DFT results

crystal & symmetry & case & functional & remark & result & measured \\
\hline
tetragonal LaFeSi & #129 & - & MACE-MPA-0 (machine-learned potential) & - & lowest optical phonon at the zone centre (negative if imaginary) 83.50 cm⁻¹ & - \\
Si4C3Ge & P-43m & - & PW91 & doubtful & density of states within about 0.2 eV of the Fermi level 0.114 states/eV per atom & - \\
monoclinic CoNiSiS$_{4}$ & #8 & - & GGA-PBE & doubtful: it includes the strain energy of another functional's geometry & energy of formation -0.42 eV/atom & - \\
tetragonal AgCuMn$_{2}$Sb$_{2}$ & #115 & +0.75% biaxial strain in the (001) plane & GGA-PBEsol & - & net moment 0.00 μB/atom & - \\
trigonal ordered Ga$_{0.75}$Al$_{0.25}$As & #156 & - & GGA-PBE & - & shear modulus (Hill average) 39.57 GPa; Young's modulus (Hill average) 97.99 GPa; elastic constant C11 120.9 GPa; elastic constant C12 39.48 GPa; elastic constant C13 25.27 GPa & - \\
orthorhombic FePdB$_{2}$ & #26 & - & r²SCAN & doubtful: it includes the strain energy of another functional's geometry & energy of formation 0.02 eV/atom & - \\
tetragonal Mg$_{2}$PdZn & #123 & -3% uniaxial strain along [110] & PET-OMat-S (machine-learned potential) & without LO-TO splitting & top optical phonon 260 cm-1 & - \\
CsLaZr2O6 & Amm2 & - & GGA-PBEsol & - & calculated smallest direct gap 3.320 eV & - \\
ZnIn2Se4 & Fmm2 & - & SevenNet-0+D3(BJ) (machine-learned potential) & - & energy relative to the I-4 order -2.049 meV/atom & - \\
trigonal HfTi$_{3}$AlN$_{3}$ & #164 & +1% uniaxial strain along [0001] & GGA-PBE & - & volume 12.1 Å³/atom & - \\
tetragonal PbHg$_{3}$SeTe$_{3}$ & #123 & on the lattice of CdHg3SeTe3 & PBEsol+D3 & doubtful & density of states within about 0.2 eV of the Fermi level 0.413 states/eV per atom & - \\
wurtzite HgTe & #186 & on the lattice of CdTe & PET-OMat-S (machine-learned potential) & - & elastic constant C44 10.45 GPa; Poisson's ratio (Hill average) 0.331; longitudinal speed of sound in a polycrystal 2.559 km/s; transverse speed of sound in a polycrystal 1.287 km/s; elastic Debye temperature 129.7 K & unstrained HgTe (F-43m): Poisson's ratio 0.344 (isotropic average of measured elastic constants), longitudinal speed of sound 2.76 km/s (298 K); unstrained HgTe (cubic, F-43m): Debye temperature 143 K \\
Ge & P43212 & - & vdW-DF-cx & doubtful & energy relative to the P63/mmc structure 91.51 meV/atom & - \\
YScGaN3 & P3m1 & on the lattice of YScInN3 & GGA-PBEsol & - & mean electronic relative permittivity 10.07; long-wavelength refractive index (mean over directions) 3.173; lowest optical phonon at the zone centre (negative if imaginary) 18.99 cm⁻¹ & - \\
trigonal TiMoN$_{2}$ & #164 & at 15 GPa & LAK & doubtful & mean Fermi velocity 3.635 10⁵ m/s & - \\
hexagonal ordered Pd$_{2}$Ge$_{0.5}$Si$_{0.5}$ & #187 & - & MACE-MPA-0 (machine-learned potential) & - & volume 14.9 Å³/atom & - \\